Computed values

Crystal  Space group  Case  Method  Remark  Result  measured
Fr₈ZrSnTe₈  Amm2  -  DFT-r2SCAN  -  calculated smallest direct gap 1.796 eV  -
MnGa2Se4  I-4  spins 90° spiral  PBEsol+U  -  largest spin moment on one atom 4.346 μB; energy relative to the parallel start -1.636 meV per Mn atom  MnGa2Se4 (I-4): ordered moment = 4.8 μB (for Mn, neutron powder diffraction at 4.2 and 3 K)
C₁₁H₇AuIN  P1̄  -  r²SCAN+D3(BJ)  -  volume 12.7 Å³/atom  volume = 13.35 Å³/atom (296 K, diffraction)
Li3AgF6  R3  -  SevenNet-0 (machine-learned potential)  -  shear modulus (Hill average) 15.77 GPa; Young's modulus (Hill average) 42.82 GPa; elastic constant C11 77.40 GPa; elastic constant C12 42.15 GPa; elastic constant C13 35.44 GPa; elastic constant C33 72.68 GPa  -
Co₃Ni  P4/mmm  -  EAM (force field)  -  bulk modulus 178 GPa  -
Ge₃Si  P2₁/m  ε_biax = -2% in the (001) plane  DFT-r2SCAN  -  energy relative to the unstrained cell 11.30 meV/atom; mean in-plane stress, positive in tension -4.071 GPa  -
InGa₂  I4/mmm  -  MACE-MPA-0 (machine-learned potential)  doubtful: it relaxed to a cell whose proportions differ from the given one's by over 8%  elastic constant C44 8.09 GPa; Poisson's ratio (Hill average) 0.444; longitudinal speed of sound in a polycrystal 2.850 km/s; transverse speed of sound in a polycrystal 0.904 km/s; elastic Debye temperature 109.7 K  -
BaP₂O₄H₄  Ccce  -0.5% strain applied along the [001] axis  r²SCAN+D3(BJ)  -  volume 12.9 Å³/atom  unstrained BaP2O4H4 (Ccce): volume = 13.64 Å³/atom (296 K, diffraction)
AuAgIn2  P3m1  at 1 GPa  DFT-r2SCAN  doubtful: the cell's symmetry or starting geometry may have kept it from a lower structure  density of states within about 0.2 eV of the Fermi level 0.330 states/eV per atom; mean Fermi velocity 9.944 10⁵ m/s  -
Sc₂PdSb₃  P4̄m2  -  HSE12s  -  calculated band gap 0.00 eV  -
GdC₂  C2/c  -  r²SCAN+SOC  -  density of states within about 0.2 eV of the Fermi level 0.265 states/eV per atom; largest spin moment on one atom 6.724 μB; largest orbital moment on one atom, in size 0.002 μB  -
Ca₄TaNbO₉  P3c1  -  DFT-r2SCAN  -  density 4.726 g/cm³; mean distance to the nearest neighbour 2.057 Å; lattice constant a 5.640 Å; lattice constant c 14.75 Å; mean distance from the Ca site to its first shell of neighbours 2.356 Å  -